C3Ge3Hf2Ti4 in C2/c
functional: r²SCAN
atomic volume: 14.1 Å^3/atom

C8H11NO3S2 in P-1
functional: r2SCAN+rVV10
atomic volume: 10.0 Å^3/atom

NiTi2O2(PO4)2 in P21/c
functional: r2SCAN+U
atomic volume: 11.5 Å^3/atom

Cu3K3Nb2Se8 in C2/c
functional: r2SCAN+rVV10
atomic volume: 26.8 Å^3/atom

CaZnSi2N4 in I-4
functional: r²SCAN
atomic volume: 11.2 Å^3/atom

CeF8Li2Pu in I-4
functional: r2SCAN+U
atomic volume: 13.3 Å^3/atom

CsZn2CrI8 in R-3
functional: r2SCAN+U+rVV10
atomic volume: 36.9 Å^3/atom

NbMnSb in F-43m
functional: r²SCAN
atomic volume: 18.8 Å^3/atom

Cl7Hg3Tl in C2/m
functional: r2SCAN+rVV10
atomic volume: 26.6 Å^3/atom

Ba3C3CoN3 in P6_3/m
functional: r²SCAN
atomic volume: 20.6 Å^3/atom

BiCuO2 in P6_3/mmc
functional: r²SCAN
atomic volume: 17.2 Å^3/atom

La5CuTi2O7S5 in Pnma
functional: r²SCAN
atomic volume: 17.5 Å^3/atom
experiment: volume 17.51 Å³/atom (diffraction)

C26H26N2O3S in P1
functional: r2SCAN+rVV10
atomic volume: 9.1 Å^3/atom

I4InLiNa2 in Cmcm
functional: r2SCAN+rVV10
atomic volume: 34.2 Å^3/atom

ZrSb in P63/mmc
functional: r2SCAN+rVV10
atomic volume: 25.3 Å^3/atom

Br8Cu2NaU in P-1
functional: r2SCAN+U
atomic volume: 31.4 Å^3/atom

Au3LaTe3 in R-3
functional: r2SCAN+rVV10
atomic volume: 28.7 Å^3/atom

Mn3Ni in Fm-3m
functional: r²SCAN
atomic volume: 13.3 Å^3/atom

AsBaFRu in P4/nmm
functional: r²SCAN
atomic volume: 20.6 Å^3/atom

Au3La2MgZn4 in P-4m2
functional: r²SCAN
atomic volume: 20.9 Å^3/atom

K4AmNb5O15 in C2/m
functional: r²SCAN
atomic volume: 12.8 Å^3/atom

Ag3O12P3Tl2 in C2/c
functional: r²SCAN
atomic volume: 12.8 Å^3/atom
experiment: volume 13.16 Å³/atom (293 K, diffraction)

NNb3Ta in P2/m
functional: r²SCAN
atomic volume: 15.6 Å^3/atom

CrF6TlZn in P312
functional: r2SCAN+U
atomic volume: 16.3 Å^3/atom

Ag2SiTe3 in Imm2
functional: r2SCAN+rVV10
atomic volume: 29.9 Å^3/atom

LaRu4Sb12 in Im-3
functional: r²SCAN
atomic volume: 23.9 Å^3/atom

Cr2Se3 in R-3m
functional: r2SCAN+rVV10
atomic volume: 20.3 Å^3/atom
experiment: Cr2Se3 (R-3): volume 19.49 Å³/atom (diffraction)

Ag5IrY6 in Cmmm
functional: r²SCAN
atomic volume: 23.1 Å^3/atom

BaPdTe3Zr in P2_1/m
functional: r2SCAN+rVV10
atomic volume: 29.3 Å^3/atom

AgCa2Sb2 in C2/m
functional: r2SCAN+rVV10
atomic volume: 27.0 Å^3/atom

GeHf2Zn in P2_1/m
functional: r²SCAN
atomic volume: 18.1 Å^3/atom

Bi2La7N2Sb in I4/mmm
functional: r2SCAN+rVV10
atomic volume: 28.3 Å^3/atom